Computed values

crystal & space group & case & theory & remark & calculated band gap [eV] & lab value \\
\hline
CaCl2 & - & sheet, -1.2% biaxial strain in its plane & DFT-PBEsol & - & 5.69 & - \\
gallium aluminum phosphide Ga$_{4}$AlP$_{5}$ & Imm2 & (001)-plane biaxial strain: -3.6%, cell clamped out of plane & HSE06@PBE & - & 2.02 & - \\
Pb4S2SeTe & Cmmm & +1% uniaxial strain along [010] & DFT-PBE & doubtful: the gap is so narrow that the bands may be crossed or inverted & 0.12 & - \\
Cd$_{5}$ZnSSe$_{5}$ & Pm & +1.2% uniaxial strain parallel to [010] & HSE06@PBE & - & 1.32 & - \\
HfMoSe2Te2 & - & sheet & HSEsol & - & 0.00 & - \\
Ge$_{6}$SSe$_{2}$Te$_{3}$ & C2 & biaxial ε$_{∥}$ = +0.5%, (001) plane & HSE06@PBE & - & 0.60 & - \\
AlN & Fm-3m & -4.5% biaxial strain in the (110) plane & GW (G₀W₀@PBE) & - & 5.08 & unstrained AlN (P63mc): band gap = 5.9 eV \\
Zr2Ni & I4/mcm & at 3 GPa & RPBE & - & 0.00 & Zr2Ni (I4/mcm) at ambient pressure: band gap = 0 eV (a metal, no gap) \\
SiO$_{2}$ (silica) & P1 & biaxial ε$_{∥}$ = -2%, (001) plane & DFT (LDA) & - & 6.97 & unstrained SiO2 (phase not stated): band gap = 9.0 eV (300 K) \\
Sn$_{3}$Se$_{2}$Te & P-3m1 & - & DFT-HSE06 & doubtful: the step to a band edge, which was taken from another method's bands, may not hold here & 0.00 & - \\
TiCl$_{4}$ (titanium tetrachloride) & P2/c & - & optB88-vdW & - & 2.30 & - \\
Mg$_{4}$Se$_{3}$S & P-43m & - & DFT-r2SCAN & - & 3.41 & - \\